Q: What does DFT-PBE give for TmFe6Si6 [Cmcm]?
A: The volume per atom is 12.5 Å³ per atom.

Q: What does DFT (LDA) give for Ti4CN2 [I4/mmm, no. 139]?
A: The electronic density of states near the Fermi level (within about 0.2 eV) is 0.592 states/eV per atom.

Q: What does DFT-PBEsol give for ordered Cd0.4Zn0.6O [R3m, no. 160]?
A: The volume per atom is 13.5 Å³ per atom.

Task: estimate the RPBE result for MnFe3 [P4/mmm].
Answer: volume per atom 11.5 Å³ per atom

Q: What does DFT-PBE give for HfZrTi2O8 [I-4] (-2.4% biaxial strain in the (001) plane)?
A: The avg. in-plane stress (+ = tension) is -11.63 GPa.

Q: What does DFT-PBE give for Ba2MnReSb4 [I-4m2] (+0.75% uniaxial strain along [110])?
A: The electronic density of states near the Fermi level (within about 0.2 eV) is 0.568 states/eV per atom, the spin polarisation of the electronic states near the Fermi level is -4.54 %, the largest local spin magnetic moment μ_spin is 3.282 μ_B, the ΔE vs. the undeformed cell is 0.399 meV per atom and the uniaxial stress (tension positive) is 0.572 GPa.

Q: What does DFT-r2SCAN give for MoWGe2Si2 [Cm, no. 8]?
A: The electronic density of states near the Fermi level (within about 0.2 eV) is 0.092 states/eV per atom.

Measurements on CuFe2O4 (phase not stated) find a formation enthalpy of -230.69 kcal/mol (single crystal, 298 K).
Q: What does WC give for copper ferrite (CuFe2O4) [Fd-3m, no. 227] (remark: doubtful: it includes the strain energy of another functional's geometry)?
A: The ΔE_f is -1.21 eV atom⁻¹.

Q: What does DFT-PBE give for Cu2ScAlO4 [C2/m] (remark: doubtful)?
A: The hole eff. mass (directional harmonic avg.) is 5.741 m0.

Measurements on unstrained FeNi (alloy, Fm-3m) find a saturation moment per atom of 1.64 μB (magnetic induction).
Task: estimate the DFT-PBEsol result for FeNi [C2/m, no. 12] (biaxial ε_∥ = -0.75%, (001) plane).
Answer: magnetic moment 1.57 μ_B/atom

Q: What does DFT-PBEsol give for ordered Sn0.25Si0.75O2 [Immm, no. 71]?
A: The polycrystalline shear wave velocity is 5.404 km s⁻¹ and the Debye characteristic temperature from elastic data is 861.1 K.

Task: estimate the DFT (LDA) result for GaMn2CrN [P4/mmm, no. 123] (P4/mmm-ordered, unlike-pair fraction 33%).
Answer: volume per atom 10.2 Å³ per atom

Task: estimate the DFT-PBEsol result for AlGa2GdO6 [R3, no. 146] (uniaxial strain ε = -0.75% along [0001]).
Answer: magnetic moment 0.70 μ_B/atom

Task: estimate the DFT (LDA) result for HgSnSTe [Pmn2_1, no. 31].
Answer: ΔE_f -0.19 eV atom⁻¹

Q: What does PET-OMat-S (machine-learned potential) give for Hg2Cd2S3Te [P3m1, no. 156]?
A: The shear modulus (VRH average) is 14.02 GPa, the modulus of elasticity (Hill average) is 38.06 GPa, the elastic stiffness c11 is 62.21 GPa, the elastic stiffness c12 is 36.30 GPa, the elastic stiffness c13 is 30.90 GPa and the elastic stiffness c33 is 81.11 GPa.

Task: estimate the DFT-PBE result for Fe4P [P-43m].
Answer: volume per atom 13.8 Å³ per atom